| compound | space group | system | measured | functional | remark | result |
|---|---|---|---|---|---|---|
| Zn3CTe | P3m1 | - | - | MACE-MPA-0 (machine-learned potential) | without LO-TO splitting | highest Γ-point phonon frequency 338 cm-1 |
| TiNiAl2 | Fm-3m | - | - | DFT-PBEsol | - | magnetic moment 0.00 μB per atom |
| lithium scandium tantalum sulfide (Li2ScTaS4) | P2/m | - | - | DFT-PBE | - | ρ 4.519 g/cc; average nearest-neighbor distance 2.543 Å; cell parameter a 6.134 Å; cell length b 3.496 Å; lattice constant c 6.307 Å; conventional-cell β 90.27 deg |
| CrTiHfN3 | I4mm | - | - | MACE-MPA-0 (machine-learned potential) | - | heat of formation -1.35 eV/atom |
| fcc copper | - | - | volume 11.79 Å³/atom (293 K, diffraction) | PBE+D3(BJ) | - | average volume per atom 11.4 Å³/atom |
| ordered Cd0.5Zn0.5O | P3m1 | -2.25% biaxial strain in the (0001) plane | - | DFT-PBEsol | - | ΔE vs. the undeformed cell 6.646 meV per atom; average in-plane stress (tensile positive) -3.360 GPa |
| AlGaNAs | Pm | - | - | DFT-r2SCAN | - | ρ 4.376 g/cc; average nearest-neighbor distance 2.033 Å |
| macedonite (lead titanate) | - | -1.5% biaxial strain in the (100) plane | unstrained PbTiO3 (P4mm): volume 12.62 Å³/atom (298 K, diffraction) | WC | - | average volume per atom 12.2 Å³/atom |
| titanium molybdenum tungsten telluride (TiMo2WTe8) | Pmm2 | +1.5% biaxial strain in the (010) plane | - | rev-vdW-DF2 | - | DOS within ~0.4 eV of E_F 0.399 states/eV per atom; ΔE vs. the undeformed cell 4.221 meV per atom; average in-plane stress (tensile positive) 1.871 GPa |
| Co-Pt-Ni compound CoPt2Ni | P3m1 | - | - | PET-OMat-S (machine-learned potential) | - | lowest zone-center optical phonon frequency (negative if imaginary) 44.44 cm-1 |
| ScGa3N4 | Pm | - | - | GFN1-xTB (tight binding) | - | average volume per atom 11.9 Å³/atom |
| TiSiO4 (titanium orthosilicate) | R-3m | - | - | DFT-PBE | doubtful | direction-averaged hole mass m_h (harmonic mean) 1.732 m_0 |